Calculated properties

At the PBEsol level, rhombohedral ordered Ga0.5Al0.5P (space group No. 160) ((0001)-plane biaxial strain: -3.6%) shows a cell volume per atom of 19.2 Å^3/atom.
At the PBEsol level, tetragonal PbSrTi2O6 (space group No. 123) shows a cell volume per atom of 11.9 Å^3/atom.
According to GFN1-xTB (tight binding), W3MoS8 (space group P-6m2) has a cell volume per atom of 17.1 Å^3/atom.
According to MACE-MPA-0+D3(BJ) (machine-learned potential), trigonal SnPtS2Se2 (space group No. 156) (under uniaxial strain of -1.2% in the [1-100] direction) has a cell volume per atom of 22.1 Å^3/atom.
At the PBEsol level, hexagonal NiCuAl6 (space group No. 187) (at p = 12 GPa) shows an average DOS within approximately ±0.2 eV of the Fermi level of 0.447 states/eV per atom.
At the PBE+D3(BJ) level, trigonal Te (space group P3121) (at 2 GPa) shows a cell volume per atom of 30.5 Å^3/atom. Experiment gives Te (P3221) at ambient pressure a volume of 33.77 Å³/atom (diffraction).
According to PET-OMat-S (machine-learned potential), delta-WC ((0001)-plane biaxial strain: +0.5%) has a cell volume per atom of 10.7 Å^3/atom. As measured, unstrained WC (P-6m2) has a volume of 10.38 Å³/atom (diffraction).
At the r2SCAN level, orthorhombic ordered Cd0.5Zn0.5S0.5Se0.5 (space group No. 25) (under uniaxial strain of +3.6% in the [010] direction) shows a calculated energy band gap of 1.43 eV. Experiment gives Cd0.5Zn0.5S0.5Se0.5 (wurtzite, P63mc) a band gap of 2.45 eV (film, 300 K, optical transmission).
At the PBEsol level, trigonal ordered Ga0.625Al0.375N (space group No. 156) (under uniaxial strain of -0.5% in the [1-100] direction) shows a cell volume per atom of 11.0 Å^3/atom.
At the PBE level, rhombohedral Mg6ZnS7 (space group No. 166) ((0001)-plane biaxial strain: -2.25%) shows a calculated energy band gap of 1.78 eV.
According to PBE+D3(BJ), hexagonal La3AgSiS7 (space group No. 173) (-1.5% biaxial strain in (0001), no Poisson relaxation) has a reciprocal of the direction-averaged inverse hole effective mass of 1.128 m0.
According to PBE+D3(BJ), trigonal LaIBr (space group No. 164) (P-3m1 ordered phase, 10% dissimilar pairs) has a cell volume per atom of 35.8 Å^3/atom.